Q: What does DFT (PBEsol) give for AuSn$_{2}$Sb [R3m, #160]?
A: The volume is 25.8 Å³/atom.

Task: estimate the r2SCAN meta-GGA result for Hf$_{4}$Pt$_{4}$Zn$_{3}$Cd [P-1, #2].
Answer: volume 17.4 Å³/atom

Q: What does MEAM (force field) give for V2Ni3 [Cmcm] (remark: doubtful: it relaxed to a cell whose proportions differ from the given one's by over 8%)?
A: The volume is 12.5 Å³/atom.

Task: estimate the DFT (PBEsol) result for CoIn8 [P-62m].
Answer: volume 22.8 Å³/atom

Q: What does r2SCAN meta-GGA give for Ni$_{3}$RhAg$_{2}$Cu$_{6}$ [I4mm, #107]?
A: The volume is 12.4 Å³/atom.

Task: estimate the SCAN result for Zr$_{3}$Sc$_{3}$Sn$_{2}$ [Fmmm, #69].
Answer: volume 22.2 Å³/atom

Q: What does rVV10 give for Sn4TeS7 [Fmm2]?
A: The volume is 27.8 Å³/atom.

Q: What does PET-MAD-S 1.6 (machine-learned potential) give for LiCaTlSn [F-43m, #216]?
A: The volume is 25.1 Å³/atom.

Q: What does r2SCAN meta-GGA give for PdPtBi$_{2}$ [P-3m1, #164]?
A: The volume is 22.9 Å³/atom.

Q: What does DFT (PBEsol) give for Fe$_{7}$GaAl$_{4}$ [P-3m1, #164]?
A: The volume is 11.9 Å³/atom.

Q: What does r2SCAN meta-GGA give for ZnGa$_{2}$SeTe$_{3}$ [P1, #1]?
A: The volume is 29.0 Å³/atom.

Task: estimate the SevenNet-l3i5 (machine-learned potential) result for Co$_{8}$Al [I4/mmm, #139].
Answer: volume 11.2 Å³/atom

Task: estimate the PET-OMat-S (machine-learned potential) result for Hf$_{3}$Zn$_{2}$ [P4/mmm, #123].
Answer: volume 19.0 Å³/atom

Task: estimate the DFT (PBEsol) result for Sr$_{3}$ReO$_{6}$ [I4/m, #87].
Answer: volume 14.4 Å³/atom

Q: What does HSE06 hybrid DFT give for In2Al2GaAs4Sb [Imm2]?
A: The volume is 26.2 Å³/atom.

Q: What does r2SCAN meta-GGA give for Fe4Pd5 [I4/mmm]?
A: The volume is 13.9 Å³/atom.

Task: estimate the HSE06 hybrid DFT result for CeNiAlSi$_{3}$ [Cmcm, #63].
Answer: volume 16.3 Å³/atom

Task: estimate the MACE-MPA-0 (machine-learned potential) result for NbCoSi [P4/nmm, #129].
Answer: volume 13.6 Å³/atom

Task: estimate the DFT (PBEsol) result for Ga$_{2}$Sn$_{4}$BiAs [I-4, #82].
Answer: volume 31.1 Å³/atom

Task: estimate the MS0 result for BaSrTe$_{2}$ [P4/mmm, #123].
Answer: volume 41.4 Å³/atom

Q: What does HSE06 hybrid DFT give for MnFe$_{2}$PtNi$_{4}$ [Amm2, #38]?
A: The volume is 12.4 Å³/atom.

Task: estimate the r2SCAN meta-GGA result for Nb$_{3}$Se$_{12}$I [P4/mnc, #128].
Answer: volume 28.5 Å³/atom
As measured, Nb3Se12I (P4/mnc) has a volume of 26.91 Å³/atom (diffraction).

Task: estimate the r2SCAN meta-GGA result for MgTa2O6 [C2/m].
Answer: volume 12.4 Å³/atom
Experiment gives MgTa2O6 (P42/mnm) a volume of 11.38 Å³/atom (diffraction).

Q: What does MACE-MPA-0+D3(BJ) (machine-learned potential) give for TeSe$_{3}$O$_{8}$ [Pm, #6]?
A: The volume is 14.8 Å³/atom.

Q: What does mBEEF give for BaMgGe [Pnma, #62]?
A: The volume is 28.6 Å³/atom.
Experimentally, BaMgGe (P4/nmm) has a volume of 28.42 Å³/atom (diffraction).

Task: estimate the r2SCAN meta-GGA result for K$_{2}$MnHgCl$_{6}$ [P-1, #2] (remark: not the ground state).
Answer: volume 26.3 Å³/atom

Task: estimate the r2SCAN+SOC result for TiNbMo$_{2}$N$_{4}$ [P-6m2, #187].
Answer: volume 10.1 Å³/atom

Task: estimate the EAM (force field) result for WAu$_{2}$ [Cmcm, #63].
Answer: volume 17.7 Å³/atom

Task: estimate the r2SCAN meta-GGA result for Ba3SrMg2S4Br4 [Amm2].
Answer: volume 28.8 Å³/atom

Q: What does TM give for La$_{2}$PoTe [P4/mmm, #123]?
A: The volume is 34.4 Å³/atom.

Task: estimate the HISS result for YInS$_{2}$ [R3m, #160].
Answer: volume 26.0 Å³/atom

Task: estimate the SevenNet-0 (machine-learned potential) result for rock-salt SrSe [Fm-3m].
Answer: volume 31.3 Å³/atom
Experimentally, it has a volume of 30.23 Å³/atom (diffraction).